Calculations on trigonal TiMo3N4 (No. 164) (under +2% of biaxial strain in the (0001) plane) with LDA yield a lattice constant a of 2.867 Å and a c-axis length of 10.98 Å.
With GGA-PBEsol, we obtain for tetragonal CoSn2 (cobalt distannide) (No. 140) a lattice constant a of 6.278 Å, a c-axis length of 5.399 Å, a mass per unit volume of 9.249 g cm⁻³, a ⟨dNN⟩ of 2.701 Å and a minimum distance between any two atoms of 2.700 Å. Experimentally, it has a = 6.361, c = 5.452 Å (C16 (CuAl2 type), X-ray diffraction).
Calculations on ZrN (P-3m1) with GGA-PBEsol yield a lattice constant a of 3.166 Å and a c-axis length of 5.647 Å.
With PBE+D3(BJ), we obtain for rhombohedral Bi2Te3 (bismuth telluride) (No. 166) a lattice constant a of 4.389 Å, a c-axis length of 30.18 Å, a mass per unit volume of 7.924 g cm⁻³, a ⟨dNN⟩ of 3.105 Å and a mean spacing of neighbouring layers of 10.06 Å. Experiment gives it a = 4.38, c = 30.45 Å (tetradymite, 298 K) and a density of 7.5 g/cm³ (solid at its melting point).
With GGA-PBE, we obtain for germanium incorporated on the indium sublattice (site 4 of 6) in monoclinic In6N5P (No. 8) (1 in 18) a lattice constant a of 13.55 Å, a cell parameter along the b axis of 3.649 Å, a c-axis length of 8.698 Å, an avg. dopant–NN distance (4 neighbors) of 2.042 Å and a change in average atomic volume of -1.003 %.
Calculations on orthorhombic CoNiSi2 (No. 31) with GGA-PBEsol yield a lattice constant a of 3.134 Å, a cell parameter along the b axis of 5.169 Å, a c-axis length of 5.725 Å, a mass per unit volume of 6.224 g cm⁻³, a ⟨dNN⟩ of 2.255 Å and a minimum distance between any two atoms of 2.242 Å.
Calculations on monoclinic VSnSe4 (No. 10) with PBE+D3(BJ) yield a lattice constant a of 5.674 Å, a cell parameter along the b axis of 3.560 Å, a c-axis length of 6.639 Å, a mass per unit volume of 6.013 g cm⁻³, a ⟨dNN⟩ of 2.539 Å and a cell angle beta (conventional cell) of 91.67 degrees.
Calculations on thallium incorporated on the potassium sublattice in cubic K2WCl6 (potassium hexachlorotungstate(IV)) (No. 225) (1 in 8) with GGA-PBE yield a lattice constant a of 10.00 Å, an avg. dopant–NN distance (12 neighbors) of 3.543 Å and a change in average atomic volume of 0.277 %.
Calculations on orthorhombic Ni2GaBi (No. 26) with GGA-PBEsol yield a lattice constant a of 3.700 Å, a cell parameter along the b axis of 6.007 Å, a c-axis length of 5.710 Å, a mass per unit volume of 10.36 g cm⁻³, a ⟨dNN⟩ of 2.448 Å and a minimum distance between any two atoms of 2.371 Å.
Calculations on monoclinic Ga4AlPAs4 (No. 8) with GGA-PBEsol yield a lattice constant a of 13.17 Å, a cell parameter along the b axis of 3.973 Å, a c-axis length of 9.730 Å, a mass per unit volume of 4.770 g cm⁻³, a ⟨dNN⟩ of 2.414 Å and a cell angle beta (conventional cell) of 119.5 degrees.
With LDA, we obtain for silicon incorporated on the gallium sublattice (site 3 of 3) in tetragonal Ga5P2As3 (No. 119) (1 in 15) a lattice constant a of 3.904 Å, a c-axis length of 27.61 Å, an avg. dopant–NN distance (4 neighbors) of 2.371 Å and a change in average atomic volume of -0.128 %.
Calculations on rhombohedral CdSnF6 (No. 148) with r²SCAN (remark: doubtful) yield a lattice constant a of 5.236 Å and a c-axis length of 14.97 Å. Experiment gives CdSnF6 (R-3) a = 5.37, c = 14.47 Å (diffraction).